Within rMS-RPBEl, WMnNiAl [F-43m] is found to have a D(E) averaged from about 0.2 eV below to about 0.2 eV above E$_{F}$ of 1.047 states/eV per atom and an average Fermi velocity of 2.730 10⁵ m/s. ordered In$_{0.75}$Al$_{0.25}$P$_{0.25}$As$_{0.75}$ [R3m] was studied in LDA, where its calculated band-gap energy equals 0.18 eV. Within r²SCAN, Mg$_{6}$GeO$_{8}$ [Fm$\bar{3}$m] (pressure: 12 GPa) is found to have an average volume per atom of 9.1 Å3/atom. Within GGA-PBEsol, Ti$_{4}$Ni$_{4}$In$_{2}$BiSb [I$\bar{4}$] (-0.5% (001) biaxial strain) is found to have a lowest q = 0 optical phonon frequency ν$_{opt}$ (minus sign if imaginary) of 90.27 1/cm. Within HSEsol, ordered Mg$_{0.5}$Cd$_{0.5}$Mn$_{2}$Te$_{3}$ [P3m1] (using the MgCdZn$_{4}$Te$_{6}$ cell parameters) is found to have a max. atomic spin moment m$_{s}$ of 4.520 μ_B. NaAgCaPbCl$_{6}$ [R3] was studied in PBEsol+D3(BJ) (remark: doubtful: it includes the strain energy of another functional's geometry), where its mixing enthalpy with respect to R3 Na$_{2}$CaPbCl$_{6}$ and R3 Ag$_{2}$CaPbCl$_{6}$ equals 2.896 meV/atom. Within r²SCAN, Ti$_{2}$Co$_{3}$Al [P4/mmm] is found to have a D(E) averaged from about 0.2 eV below to about 0.2 eV above E$_{F}$ of 0.372 states/eV per atom, a spin polarization near the Fermi level of 79.17 %, a polycrystalline shear modulus in the Voigt-Reuss-Hill approximation of 97.22 GPa, a Hill Young's modulus E$_{H}$ of 244.9 GPa, an elastic stiffness coefficient c$_{11}$ of 274.7 GPa and an elastic stiffness coefficient c$_{12}$ of 116.6 GPa. Within optB86b-vdW, TaVW$_{2}$ [Imm2] is found to have a ΔE$_{f}$ of -0.06 eV per atom. AuVS2 [R-3m] was studied in r²SCAN, where its D(E) averaged from about 0.2 eV below to about 0.2 eV above E$_{F}$ equals 0.486 states/eV per atom, its average Fermi velocity equals 3.425 10⁵ m/s, its polycrystalline shear modulus in the Voigt-Reuss-Hill approximation equals 49.23 GPa, its Hill Young's modulus E$_{H}$ equals 127.8 GPa, its elastic stiffness coefficient c$_{11}$ equals 150.4 GPa and its elastic stiffness coefficient c$_{12}$ equals 33.12 GPa. CsRbLi2Br2Cl2 [Amm2] was studied in rSCAN, where its CBM effective mass equals 0.43 m_e. Within GGA-PBEsol, Sc$_{3}$IrPt$_{2}$ [C2/m] is found to have a calculated band-gap energy of 0.00 eV. Experiment gives unstrained La2O3 (P-3m1) a highest zone-centre phonon of 408 cm⁻¹ (single crystal, Raman spectroscopy). Within r²SCAN, hexagonal La$_{2}$O$_{3}$ [P$\bar{3}$m1] (+0.8% (10$\bar{1}$0) biaxial strain) (remark: without LO-TO splitting) is found to have a highest Γ-point phonon frequency of 440 1/cm. ZrTi2AgN [P4/mmm] was studied in PET-MAD-S 1.6 (machine-learned potential), where its average volume per atom equals 15.3 Å3/atom. Experimentally, LaVO4 (P21/c) has a bulk modulus of 106 GPa (equation of state). Within PET-OMAD-S (machine-learned potential), LaVO4 [I41/a] (started as I41/a) is found to have a compression modulus of 121 GPa. ordered HgS$_{0.6}$Se$_{0.2}$Te$_{0.2}$ [R3m] was studied in MACE-MPA-0 (machine-learned potential), where its compression modulus equals 41 GPa. Within PET-OMAD-S (machine-learned potential), KAg2Cu3P2 [R-3m] is found to have an average volume per atom of 18.6 Å3/atom. Within GGA-PBEsol, ordered In$_{0.25}$Ga$_{0.75}$As$_{0.25}$Sb$_{0.75}$ [R3m] (-4.5% (0001) biaxial strain) (remark: without LO-TO splitting) is found to have a highest Γ-point phonon frequency of 252 1/cm. Ta$_{2}$Ga$_{5}$Co [C222] was studied in r²SCAN, where its ΔE$_{f}$ equals -0.14 eV per atom. Nb$_{2}$AuC [R$\bar{3}$m] was studied in GGA-PBEsol, where its θ$_{D}$ from the mean sound velocity equals 388.2 K. ordered Ga$_{0.25}$Al$_{0.75}$As$_{0.5}$P$_{0.25}$Sb$_{0.25}$ [Cm] was studied in GGA-PBEsol, where its average volume per atom equals 23.6 Å3/atom. CaInAlGe$_{2}$ [P3m1] was studied in HISS (remark: without LO-TO splitting), where its highest Γ-point phonon frequency equals 290 1/cm. Hf2Ta2C3N [Pmmm] was studied in GGA-PBEsol, where its ΔE$_{f}$ equals -1.04 eV per atom. Within HSE06+D3(BJ), Nb3WS8 [C2/m] is found to have a lowest q = 0 optical phonon frequency ν$_{opt}$ (minus sign if imaginary) of 70.30 1/cm. Zr3W2AlC2 [P3m1] was studied in RPA@r²SCAN, where its ΔE$_{f}$ equals -0.25 eV per atom. Heusler TaNi$_{2}$Al was studied in GGA-PBEsol, where its compression modulus equals 210 GPa. Within GGA-PBEsol, Ba$_{3}$SSe$_{2}$ [Immm] is found to have a compression modulus of 42 GPa. Measurements on Co (P63/mmc) find an ordered moment of 1.71 μB (powder, for Co). α-Co [P6$_{3}$/mmc] was studied in mBEEF, where its D(E) averaged from about 0.2 eV below to about 0.2 eV above E$_{F}$ equals 0.806 states/eV per atom, its spin polarization near the Fermi level equals -68.70 % and its max. atomic spin moment m$_{s}$ equals 1.758 μ_B. Measurements on unstrained Ni2In3 (P-3m1) find a volume of 17.65 Å³/atom (diffraction). Ni$_{2}$In$_{3}$ [P$\bar{3}$m1] (-1.6% [11$\bar{2}$0] uniaxial strain) was studied in r²SCAN+rVV10, where its average volume per atom equals 17.2 Å3/atom. Within GGA-PBEsol, NaLuO$_{2}$ [P6$_{3}$/mmc] (+1% [1$\bar{1}$00] uniaxial strain) is found to have an average volume per atom of 13.2 Å3/atom. TiO2 [R3m] was studied in r²SCAN+D3(BJ), where its lowest q = 0 optical phonon frequency ν$_{opt}$ (minus sign if imaginary) equals -262.9 1/cm. SrMgAu5 [I-4m2] was studied in LDA (remark: doubtful: it includes the strain energy of another functional's geometry), where its ΔE$_{f}$ equals -0.54 eV per atom. Within HSE, Ti4RuPd [P4/mmm] (remark: without LO-TO splitting) is found to have a highest Γ-point phonon frequency of 356 1/cm.